Computed values

When a (0001) thin film of Pt2Cu (t ≈ 13 Å, outermost Pt atoms replaced with Ni) is calculated with DFT-LDA (remark: doubtful), the magnetic moment is 0.2 μB/atom.
When the (1 1 0) face of TiTaMoAl (P4mm) (thickness t = 9.2 Å) is calculated with DFT (PBEsol), the vacuum work function is 4.9 eV.
We ran DFT (PBEsol) on gold substituting for tantalum (Au_Ta) in C40 tantalum disilicide (x_Au = 5.56%) and found that its average DOS within approximately ±0.4 eV of the Fermi level is 0.310 states/eV per atom.
When a nanosheet of MnSnSe4 (C2/m) (layer count 1) is calculated with rVV10, the enthalpy of formation is -0.2 eV atom⁻¹.
When a neutral vacant calcium site (Va_Ca) in CaSc4NiO8 (R3m) (periodic cell with 56 atoms) is calculated with r2SCAN meta-GGA, the average outward movement of the atoms coordinating the defect site is 0.044 Å and the largest host-atom relaxation distance is 0.262 Å.
We ran vdW-DF-cx on palladium substituting for hafnium (Pd_Hf) in cubic hafnium(IV) nitride (x_Pd = 8.33%) and found that its computed HOMO-LUMO gap is 0.000 eV.
When antimony substituting for tin (Sb_Sn) in Sr2SnF8 (C2/m) (on 1 of 4 sublattice sites) is calculated with HSE06 hybrid DFT, the unit-cell parameter a is 10.23 Å, the length of lattice vector b is 7.735 Å, the unit-cell edge length c is 4.751 Å, the doped-site bond distance d_avg, averaged over the 6 nearest neighbours is 2.034 Å and the per-atom volume change ΔV/V0 is 0.743 %.
When a neutral vacant nickel site (Va_Ni) (site 3 of 3) in PtNi5Al6 (Cmmm) (periodic cell with 36 atoms) is calculated with DFT (PBEsol), the average DOS within approximately ±0.4 eV of the Fermi level is 0.415 states/eV per atom.
We ran r2SCAN meta-GGA on a neutral vacant platinum site (Va_Pt) in ScPtPd2 (P4/mmm) (periodic cell with 32 atoms) and found that its average outward movement of the atoms coordinating the defect site is -0.029 Å and its largest host-atom relaxation distance is 0.032 Å.
When Hf2N2Se (Immm) is calculated with HSE06 hybrid DFT, the computed band-gap energy is 2.9 eV.
When titanium substituting for niobium (Ti_Nb) in K2TaNbO6 (Cm) (on 1 of 4 sublattice sites) is calculated with r2SCAN meta-GGA, the unit-cell parameter a is 5.666 Å, the length of lattice vector b is 5.657 Å, the unit-cell edge length c is 7.964 Å, the doped-site bond distance d_avg, averaged over the 6 nearest neighbours is 2.008 Å and the per-atom volume change ΔV/V0 is -0.681 %.
We ran HSE12s on InGa2AlP4 (P3m1) and found that its computed largest gap near EF is 1.881 eV and its computed HOMO-LUMO gap is 1.881 eV.
When carbon substituting for phosphorus (C_P) in BeGePAs (Cc) (on 1 of 8 sublattice sites) is calculated with r2SCAN meta-GGA, the substitution energy is 2.6 eV.
When a neutral titanium-on-tungsten antisite defect (Ti_W) (next to 4 Ti and 4 W) in Ti3W5 (C2/m) (periodic cell with 24 atoms) is calculated with r2SCAN meta-GGA, the average DOS within approximately ±0.4 eV of the Fermi level is 1.002 states/eV per atom.
When germanium substituting for aluminum (Ge_Al) in Y3Zn9Al2 (C2/m) (on 1 of 4 sublattice sites) is calculated with HSE06 hybrid DFT (remark: doubtful: it includes the strain energy of another functional's geometry), the substitution energy is 0.0 eV.
When the (110) surface of Mg2Y3Ag (P4/mmm) (5.2 Å film) is calculated with BLYP, the vacuum work function is 2.5 eV.
When the (10-11) face of beta-ditantalum nitride (thickness t = 10.0 Å) is calculated with r2SCAN meta-GGA, the avg. NN distance rNN is 2.093 Å, the distance between the top and bottom atomic planes of the slab is 9.111 Å and the smallest interatomic separation is 2.033 Å.
When SnGe7S2Se4Te2 (I4mm) is calculated with PET-OMat-S (machine-learned potential), the atomic volume is 25 Å³/atom.
When the (1 0 1) face of ZrNbN (P4/nmm) (thickness t = 9.1 Å) is calculated with r2SCAN meta-GGA, the average DOS within approximately ±0.2 eV of the Fermi level is 0.772 states/eV per atom.
We ran AM05 on the (1 1 0) face of strontium orthogermanate (Sr2GeO4) (P21/m) (thickness t = 7.9 Å) and found that its electron affinity χ is 0.6 eV.
When La3MnInS7 (P63) is calculated with B1WC (remark: not the ground state), the magnetic moment is 0.4 μB/atom.
When the (0 0 1) face of Ti5Ru6Al (Immm) (thickness t = 12.9 Å) is calculated with r2SCAN+SOC, the vacuum work function is 4.6 eV.
We ran DFT (PBEsol) on a neutral hafnium-on-iron antisite defect (Hf_Fe) in HfFe4Pd (F-43m) (supercell size: 24 atoms, reference: pure elements) and found that its formation enthalpy is 1.0 eV.
Measurements on bulk HfO2 (monoclinic, P21/c) find a smallest direct gap of 5.61 eV (powder, 300 K, diffuse reflectance). We ran DFT (PBEsol) on the (1 1 0) face of monoclinic hafnia (P21/c) (thickness t = 10.8 Å) and found that its computed Eg^dir is 3.936 eV.